First-principles data

formula, symmetry, experiment, functional, remark, top optical phonon [cm⁻¹]
zincite (zinc oxide), -, "highest zone-centre phonon 552 cm⁻¹ (the silent B1 mode, at 10 K, by inelastic neutron scattering, on a single crystal)", r2SCAN0, without LO-TO splitting, 572
perovskite O3TiY, -, "highest zone-centre phonon 650 cm⁻¹ (single crystal, 80 K, polarized Raman scattering)", r2SCANh, without LO-TO splitting, 653
rock-salt PbSe, Fm-3m, zone-centre TO phonon 5.4 meV (far-infrared reflection), HSEsol, without LO-TO splitting, 42
B1 lithium bromide, -, "LiBr (Fm-3m): highest zone-centre phonon 170 cm⁻¹ (film, far-infrared transmission)", revPBE+D3, without LO-TO splitting, 206
rock salt lead telluride, Fm-3m, "highest zone-centre phonon 18 cm⁻¹ (rock salt, 5 K, optical spectroscopy)", r2SCAN+D3, without LO-TO splitting, 32
skutterudite cobalt triarsenide, Im-3, -, PBE0, without LO-TO splitting, 342
B2 cesium bromide, -, highest zone-centre phonon 76.39 cm⁻¹ (measured phonon dispersion), optB86b-vdW, without LO-TO splitting, 76
T′-phase neodymium cuprate, -, "highest zone-centre phonon 510 cm⁻¹ (single crystal, 300 K, infrared reflectance)", "PET-OMat, harmonic, on a structure that the potential relaxed and DFT didn't", without LO-TO splitting, 493